Calculated properties

SbTi₂ [#194]
functional: DFT-LDA
density of states within about 0.2 eV of the Fermi energy: 1.307 states/eV per atom

CoNi₃ [#59]
functional: DFT-LDA
density of states within about 0.2 eV of the Fermi energy: 1.362 states/eV per atom
near-EF spin polarization: -76.53 %
largest local magnetic moment (spin contribution): 1.668 Bohr magnetons
experiment: CoNi3 (alloy, Fm-3m): ordered moment = 1.9 μB (for Co, neutron diffuse scattering)

CaGaIrSn [#36], at 2 GPa
functional: TM
density of states within about 0.2 eV of the Fermi energy: 0.474 states/eV per atom

ordered Sc₂Cd₀.₅Zn₀.₅Cu [#166], -1.5% biaxial strain in the (0001) plane
functional: BEEF-vdW
density of states within about 0.2 eV of the Fermi energy: 0.953 states/eV per atom

Au₂Cu₃Pd₃ [#65], -1% biaxial strain in the (001) plane
functional: LAK
density of states within about 0.2 eV of the Fermi energy: 0.352 states/eV per atom

Co₄FePd [#191]
functional: DFT-LDA
density of states within about 0.2 eV of the Fermi energy: 0.858 states/eV per atom
near-EF spin polarization: -60.15 %
largest local magnetic moment (spin contribution): 2.610 Bohr magnetons

H₆InTl [#225]
functional: r2SCAN+rVV10
density of states within about 0.2 eV of the Fermi energy: 0.143 states/eV per atom

CaCoP₂Rh [#119], at 16 GPa
functional: r²SCAN
density of states within about 0.2 eV of the Fermi energy: 0.425 states/eV per atom
near-EF spin polarization: 19.96 %
largest local magnetic moment (spin contribution): 0.760 Bohr magnetons

AgCu₃In₅ [#119], +4.5% shear strain between [001] and [100]
functional: BLYP
density of states within about 0.2 eV of the Fermi energy: 0.330 states/eV per atom

distorted 1T-niobium(IV) telluride, +4.5% biaxial strain in the (010) plane
functional: r²SCAN
density of states within about 0.2 eV of the Fermi energy: 0.437 states/eV per atom
strain energy: 20.68 meV/atom
average in-plane stress (tensile positive): 2.503 GPa

Bi₂Hf₆Hg [#189], on the lattice of Hf6ZnBi2
functional: r2SCAN+rVV10
density of states within about 0.2 eV of the Fermi energy: 0.488 states/eV per atom

GeLaPd₂Sb [#129]
functional: r²SCAN
density of states within about 0.2 eV of the Fermi energy: 0.402 states/eV per atom